Simulation summary

At the vdW-DF3-opt1 level, La2YFe3Si6 (space group C2/m) (+3.38% shear strain between [100] and [010]) shows a mean density of states in a window of roughly ±0.4 eV centred on EF of 0.743 states/eV per atom, an elastic strain energy of 4.249 meV per atom and a τ of 2.246 GPa.

According to HSE06, In3AlAs4 (space group No. 156) (+1.5% (0001) biaxial strain) has a calculated Eg of 0.75 eV.

At the r²SCAN+rVV10 level, Nb2PtAl3 (space group No. 194) shows an E_form of -0.78 eV/atom.

According to PBEsol, Ni2As (space group No. 129) has a lowest zone-centre optic mode frequency (negative when imaginary) of 73.17 cm^-1.

At the PET-OMAD-S (machine-learned potential) level, AlB4N5 (space group No. 160) shows a stiffness matrix element C44 of 181.4 GPa, a ν (Hill average) of 0.196, a HV (empirical estimate) of 35.36 GPa, a polycrystalline P-wave velocity of 13.39 km s⁻¹, a polycrystalline transverse sound velocity of 8.238 km s⁻¹ and a θD^el of 1432 K.

According to revTPSS, Mg2Cd2S3Te (space group No. 160) has a calculated smallest direct gap of 0.729 eV.

According to r2SCAN, CaGe4O9 (space group No. 5) ((010) biaxial strain, ε∥ = +1%, ε⊥ = 0) has a lowest zone-centre optic mode frequency (negative when imaginary) of 101.6 cm^-1, a mean electronic dielectric constant ε∞ of 3.280 and a directionally averaged long-wavelength refractive index of 1.811.

According to rev-vdW-DF2, AsOCl (space group P4/nmm) has an average volume per atom of 15.8 Å³/atom.

According to r2SCAN, Mg2SiTe4 (space group I-42m) has a lowest zone-centre optic mode frequency (negative when imaginary) of 47.09 cm^-1, a mean phonon thermal conductivity κph at a temperature of 300 K of 3.101 W/m·K, a κL (⊥ c, 300 K) of 2.692 W/m·K, a lattice thermal conductivity parallel to c (300 K) of 3.919 W/m·K and a κl,avg (300 K, no isotope scattering) of 3.159 W/m·K.

According to LDA, Ta4NbMoC3 (space group P3m1) has a calculated Eg of 0.00 eV.

According to PBEsol, Tl2SnTe (space group I-42d) has an average volume per atom of 38.3 Å³/atom.

According to PBEsol, Hg4S2SeTe (space group Cm) has a VRH shear modulus G of 13.28 GPa, a polycrystalline Young's modulus (Hill) of 36.50 GPa, a ν (Hill average) of 0.374, a polycrystalline P-wave velocity of 2.899 km s⁻¹, a polycrystalline transverse sound velocity of 1.300 km s⁻¹ and a θD^el of 143.2 K.

According to GW (G0W0@PBEsol), Ba2Zn3CdO6 (space group No. 5) has a calculated Eg of 2.34 eV.

At the evGW@r²SCAN level, SiP (silicon monophosphide) (space group No. 166) (at p = 1.5 GPa) shows a calculated Eg of 0.85 eV. Measurements on SiP (Cmc21) at ambient pressure find a band gap of 1.71 eV.

At the TASK level, BaBi2S6 (space group No. 162) shows an average electron effective mass of 0.85 m_0.

At the r2SCAN level, Ge3N4 (space group I-43d) shows a mass per unit volume of 5.771 g/cm3, a ⟨dNN⟩ of 1.846 angstrom, an a-axis length of 6.806 angstrom and an average Ge-site bond length (8 nearest neighbors) of 2.514 angstrom. Measurements on Ge3N4 (phase not stated) find a density of 5.2 g/cm³.

According to HSE06, YCuGa5 (space group P4/mmm) has a bulk elastic modulus of 75 GPa.

According to HSE06, Ag2HfWO6 (space group No. 148) has a θD^el of 424.6 K.

At the PBEsol level, Cs2NaInH6 (space group Fm-3m) (at 3 GPa) shows a calculated Eg of 1.27 eV.

According to PBEsol, NbPt3 (space group No. 221) ((001) biaxial strain, ε∥ = +1%, ε⊥ = 0) has a lowest zone-centre optic mode frequency (negative when imaginary) of 98.15 cm^-1.

According to rev-vdW-DF2, Ti3Cu4 (space group I4/mmm) (+1% uniaxial strain along [001]) has a mean density of states in a window of roughly ±0.2 eV centred on EF of 0.536 states/eV per atom, a near-EF spin polarization of -0.17 % and a highest spin magnetic moment among all atomic sites of 0.312 Bohr magnetons. Experiment gives unstrained Ti3Cu4 (I4/mmm) an ordered moment of 0.17 μB (single crystal, for Ti, 5 K, single-crystal neutron diffraction).

According to HSE06, Y2PdTe (space group No. 160) has an E_form of -1.25 eV/atom.

At the PBEsol level, KYO2 (space group No. 194) (remark: without LO-TO splitting) shows a highest phonon wavenumber at q = 0 (without LO–TO splitting) of 507 cm^-1.

At the r2SCAN level, TiO (space group P-62m) (+1.5% biaxial strain in the (0001) plane) shows a mean density of states in a window of roughly ±0.2 eV centred on EF of 0.117 states/eV per atom, an elastic strain energy of 6.628 meV per atom and an average of the two in-plane principal stresses (tension taken as positive) of 6.628 GPa.